HSE06 run on (0 1 0) HfRhAs surface (#62), 7.8 Å film finished: calculated electronic band gap = 0.00 eV
AM05 run on Ti5InGa2 (#140), neutral vacancy on the gallium sublattice (V(Ga)), 32-atom cell, from the pure elements (remark: doubtful: it includes the strain energy of another functional's geometry) finished: defect formation enthalpy ΔHf = 2.66 eV
r2SCAN+D3(BJ) run on La4Cu4O4SSe3 (#99) finished: calculated largest energy gap near the Fermi level = 1.850 eV, calculated electronic gap between occupied and empty levels = 1.850 eV
PBEsol run on Mo2Ru5 (#166), gold-for-ruthenium substitution (Au(Ru)) (site 3 of 3), 5% Au finished: density of states N(E) averaged over approximately EF ± 0.4 eV = 1.108 states/eV per atom
LDA run on Ta2MoN3 (P-62m) finished: calculated electronic band gap = 0.00 eV
r²SCAN run on UMoB4 (Cmmm), Hf substituting for U, 1 in 4 finished: density of states N(E) averaged over approximately EF ± 0.4 eV = 0.470 states/eV per atom, spin polarization near the Fermi level = 19.67 %, highest spin moment of any atom = 1.471 μ_B
PBEsol run on alpha-Co2Si finished: average volume per atom = 10.3 Å³/atom [experiment: volume = 10.89 Å³/atom (diffraction)]
PET-OMat-S (machine-learned potential) run on MoAl4 (I4/m), (101) surface, 12.4 Å film finished: surface energy γ = 1.55 J m⁻²
r²SCAN run on CrTiSiN (R3m), (11-20) surface, 8.7 Å film finished: density of states N(E) averaged over approximately EF ± 0.2 eV = 0.490 states/eV per atom, spin polarization near the Fermi level = 6.30 %
r²SCAN run on Ta3Cr (#123), neutral tantalum antisite on the chromium site (Ta(Cr)), 32-atom cell finished: mean outward displacement of first-shell atoms from the defect site = 0.071 Å, largest displacement magnitude among host-lattice atoms = 0.072 Å
r²SCAN run on Cd4HgS3Te2 (#8) finished: lattice parameter a = 7.536 Å, lattice constant b = 4.351 Å, cell parameter along the c axis = 17.99 Å
HSE03 run on (1 1 0) Zr3ZnO surface (#63), 12.9 Å film finished: calculated electronic band gap = 0.00 eV
HSE06 run on LiLa2FeO6 (#148), sulfur-for-oxygen substitution (S(O)), 16.7% S (remark: not the ground state) finished: calculated largest energy gap near the Fermi level = 0.938 eV, calculated electronic gap between occupied and empty levels = 0.938 eV, net μ_spin per cell = 3 μ_B, highest spin moment of any atom = 3.048 μ_B
LDA run on GeBi2Te4 (#166), potassium-for-bismuth substitution (K(Bi)), 1 in 8 (remark: doubtful: it includes the strain energy of another functional's geometry) finished: substitution energy = -0.15 eV
HSE06 run on (1 1 0) Ti4FePd3 surface (#123), 10.0 Å film (remark: doubtful: it includes the strain energy of another functional's geometry) finished: surface energy γ = 1.92 J m⁻²
LDA run on Sn5Ge5Si2 (#156), carbon-for-germanium substitution (C(Ge)) (site 1 of 5), 1 in 15 finished: substitution energy = 2.26 eV